DFT results

When Y₃Ge₂ [R3̄m, no. 166] is calculated with r2SCAN+rVV10, the volume is 30.1 Å^3/atom.
When La₂PdCu [P4/mmm, no. 123] is calculated with PET-OMat-S (machine-learned potential), the volume is 24.7 Å^3/atom.
We ran vdW-DF2 on Pb₂Zn₅S₅Te₂ [R3m, no. 160] and found that its volume is 28.9 Å^3/atom.
We ran BEEF-vdW on Zr₂Ta₂CoIrSi₄ [C222, no. 21] and found that its volume is 16.4 Å^3/atom.
We ran MACE-MPA-0 (machine-learned potential) on Rb₂K₃AgO₂Te [Pmm2, no. 25] (under biaxial strain of +2% in the (100) plane) and found that its volume is 33.4 Å^3/atom.
Experimentally, LiCuO (I4/mmm) has a volume of 11.50 Å³/atom (diffraction). When LiCuO [I4/mmm, no. 139] is calculated with DFT-PBEsol, the volume is 11.2 Å^3/atom.
We ran GAM on NaK₃S₂ [P4̄m2, no. 115] and found that its volume is 32.4 Å^3/atom.
Measurements on unstrained TiC (Fm-3m) find a volume of 10.13 Å³/atom (diffraction). We ran DFT-PBEsol on rock-salt titanium carbide [Fm3̄m, no. 225] (uniaxially strained by +0.5% along [110]) and found that its volume is 9.9 Å^3/atom.
We ran optB88-vdW on CaMnS₂O₈ [C2/m, no. 12] and found that its volume is 12.8 Å^3/atom.
We ran DFT-PBEsol on NiCuAl [Cmcm, no. 63] and found that its volume is 11.6 Å^3/atom.
In the lab, Na2K (P63/mmc) shows a volume of 49.76 Å³/atom (diffraction). When MgZn2-type Na₂K is calculated with DFT (LDA), the volume is 41.9 Å^3/atom.
Experiment gives CaMg2As2 (P-3m1) a volume of 23.26 Å³/atom (diffraction). When CaMg₂As₂ [P3̄m1, no. 164] is calculated with MACE-MPA-0 (machine-learned potential), the volume is 23.8 Å^3/atom.
When Sn₅C [P3m1, no. 156] is calculated with DFT-r2SCAN, the volume is 28.7 Å^3/atom.
When CsRbZn2Bi2 [P4mm] is calculated with r2SCAN+SOC, the volume is 35.2 Å^3/atom.
We ran PET-OMAD-S+D3(BJ) (machine-learned potential) on Sc₂Se₂Te [Immm, no. 71] and found that its volume is 24.2 Å^3/atom.
When cubic double perovskite Sr₂MnTeO₆ is calculated with BEEF-vdW (remark: not the ground state), the volume is 13.6 Å^3/atom.
We ran TPSS on HfV₂C₂ [R3̄m, no. 166] and found that its volume is 11.6 Å^3/atom.
When BaSrNb2O6 [Fm-3m] is calculated with PET-OMat-S (machine-learned potential), the volume is 14.0 Å^3/atom.
When Ga₃P₂Sb [I4̄m2, no. 119] (pressure: 1.5 GPa) is calculated with DFT (LDA), the volume is 22.0 Å^3/atom.
When CoNi2Ge3 [P4/mmm] is calculated with DFT-PBEsol, the volume is 12.3 Å^3/atom.
When Ti₆ZnSn₂ [P6̄2m, no. 189] is calculated with DFT-r2SCAN, the volume is 18.1 Å^3/atom.
We ran vdW-DF3-opt1 on SnGe4C7 [P3m1] and found that its volume is 11.5 Å^3/atom.
Experiment gives unstrained Sb2Te3 (R-3m) a volume of 31.24 Å³/atom (diffraction). When rhombohedral antimony telluride (uniaxially strained by -0.8% along [11̄00]) is calculated with DFT (LDA), the volume is 31.3 Å^3/atom.
We ran optB88-vdW on SnGe₂SSeTe [Cm, no. 8] and found that its volume is 27.5 Å^3/atom.
We ran MS1 on YRu₂B₂ [I4/mmm, no. 139] and found that its volume is 14.7 Å^3/atom.
Measurements on unstrained ZrSe3 (P21/m) find a volume of 23.89 Å³/atom (diffraction). When zirconium triselenide [P2₁/m, no. 11] (under biaxial strain of -1.5% in the (001) plane) is calculated with r2SCAN+D3(BJ), the volume is 23.4 Å^3/atom.
We ran optB88-vdW on WMo₃N₄ [P3̄m1, no. 164] and found that its volume is 10.2 Å^3/atom.
When chalcopyrite magnesium silicon arsenide [I4̄2d, no. 122] is calculated with WC, the volume is 23.7 Å^3/atom.
We ran DFT-r2SCAN on ScPt₂Zn [I4/mmm, no. 139] and found that its volume is 15.6 Å^3/atom.
When InGeGaTe₃ [I4mm, no. 107] (under biaxial strain of +1% in the (100) plane) is calculated with PET-OMat-S (machine-learned potential), the volume is 29.2 Å^3/atom.
When GdGaO3 [C2/m] is calculated with HISS, the volume is 12.7 Å^3/atom.
When Y₆Hg₂AlIn₃ [I4mm, no. 107] is calculated with HISS, the volume is 25.7 Å^3/atom.